Simulation summary

LuBiC3N6 (R3, No. 146) by HSE → volume 16.4 Å³ per atom
C13H12N2O2 (P-1, No. 2), at 1 GPa by rVV10 → volume 8.5 Å³ per atom [experimental value: C13H12N2O2 (P-1) at ambient pressure: volume 10.06 Å³/atom (298 K, diffraction)]
Ti2W10Al3Cu (Fmm2, No. 42) by GGA-PBEsol → volume 15.1 Å³ per atom
Ti2SnSe6 (P-31m) by rev-vdW-DF2 → volume 23.2 Å³ per atom
Mg2TaN3 (C2/c, No. 15), under uniaxial strain of -1.5% in the [010] direction by HSE → volume 12.1 Å³ per atom
Cs2AuH5 (I4mm), -2% biaxial strain in the (001) plane by MS2 → volume 22.5 Å³ per atom
Cu2HgSnS2Se2 (C2, No. 5) by r²SCAN → volume 23.0 Å³ per atom
ordered GaTe0.25Se0.75 (Pm, No. 6) by HSE06+D3 → volume 26.6 Å³ per atom
Ru2In3Pb (Pmmm, No. 47) by r2SCAN+SOC → volume 21.6 Å³ per atom
YBrClI (P-1, No. 2), under uniaxial strain of -0.5% in the [010] direction by r2SCAN+D3(BJ) → volume 30.5 Å³ per atom
NiAgSn8 (C222, No. 21) by GGA-PBEsol → volume 23.6 Å³ per atom
Ag2InGaO4 (P312, No. 149) by WC → volume 13.3 Å³ per atom